First-principles data

rev-vdW-DF2 predicts that marcasite-type RuSb2 ((001) in-plane biaxial strain of +1%) (remark: without LO-TO splitting) has a top zone-centre optical mode of 222 cm⁻¹.

LDA predicts that SnSi3 [Fmm2, orthorhombic] (+2% [001] uniaxial strain) (remark: without LO-TO splitting) has a top zone-centre optical mode of 478 cm⁻¹.

vdW-DF gives PbSnTe2 [P4/mmm, tetragonal] (remark: without LO-TO splitting) a top zone-centre optical mode of 63 cm⁻¹. When Pb0.5Sn0.5Te (alloy, cubic rocksalt, Fm-3m) is measured, the highest zone-centre phonon is 41.13 cm⁻¹ (300 K, inelastic neutron scattering).

optB88-vdW predicts that MoSnTe4 [P2/m] (remark: without LO-TO splitting) has a top zone-centre optical mode of 184 cm⁻¹.

PBE gives LuTaO4 [P-4m2] (at 15 GPa) (remark: without LO-TO splitting) a top zone-centre optical mode of 701 cm⁻¹.

Stillinger-Weber (force field) gives HgZn2SeTe2 [P3m1] (+3% biaxial strain in the (10-10) plane) (remark: without LO-TO splitting) a top zone-centre optical mode of 285 cm⁻¹.

MACE-MPA-0 (machine-learned potential) predicts that AgPd2AuSn2 [P3m1, trigonal] (remark: without LO-TO splitting) has a top zone-centre optical mode of 141 cm⁻¹.

PBEsol predicts that Sn2SeTe [R-3m] (remark: without LO-TO splitting) has a top zone-centre optical mode of 127 cm⁻¹.

LDA predicts that CoV2 [Fm-3m] (remark: without LO-TO splitting) has a top zone-centre optical mode of 250 cm⁻¹.

PET-OMat-S (machine-learned potential) predicts that Fe2RuNi2 [I4mm] (remark: without LO-TO splitting) has a top zone-centre optical mode of 270 cm⁻¹.

PBEsol gives TiO2 [Pnma, orthorhombic] ((001) in-plane biaxial strain of -3%) (remark: without LO-TO splitting) a top zone-centre optical mode of 1012 cm⁻¹. As measured, unstrained TiO2 (rutile, P42/mnm) has a highest zone-centre phonon of 826 cm⁻¹ (Raman-active B2g mode).

PET-OMAD-S (machine-learned potential) gives α-Mg3Sb2 (remark: without LO-TO splitting) a top zone-centre optical mode of 243 cm⁻¹.